Computed values

## TiMg2O4 (Imma), at 8 gigapascals
rigid-ion Morse (force field) results
volume: 10 Å³/atom

## NO2 (P-1), at 1.5 gigapascals
LDA results
volume: 10 Å³/atom
measured: NO2 (P21/c) at ambient pressure: volume 13.54 Å³/atom (228 K, diffraction)

## Sc2Ti2CrAl3 (I-4m2)
HSE06 results
volume: 17 Å³/atom

## Sn7In2 (P-31m)
vdW-DF2 results
volume: 33 Å³/atom

## ZnPt6Sb (P4/mmm), (001) biaxial strain, ε = -2.4%
r²SCAN results
volume: 15 Å³/atom

## Pb3Mg2S3Se2 (Imm2), at 4 gigapascals
HSE06 results
volume: 23 Å³/atom

## AlZn2La4 (R-3m)
SG4 results
volume: 27 Å³/atom

## CAuClSe (Cmcm)
rVV10 results
volume: 26 Å³/atom

## CsMgF3 (Pm-3m), started as I4/mcm
PET-MAD-S 1.6 (machine-learned potential) results
volume: 15 Å³/atom

## ZnAuIr2Ba4 (P-6m2)
r²SCAN+rVV10 results
volume: 37 Å³/atom

## AlGaPAs (P3m1), (0001) biaxial strain, ε = +3%
MS2 results
volume: 23 Å³/atom

## Cd4Au3 (Immm)
PET-OMat-S (machine-learned potential) results
volume: 20 Å³/atom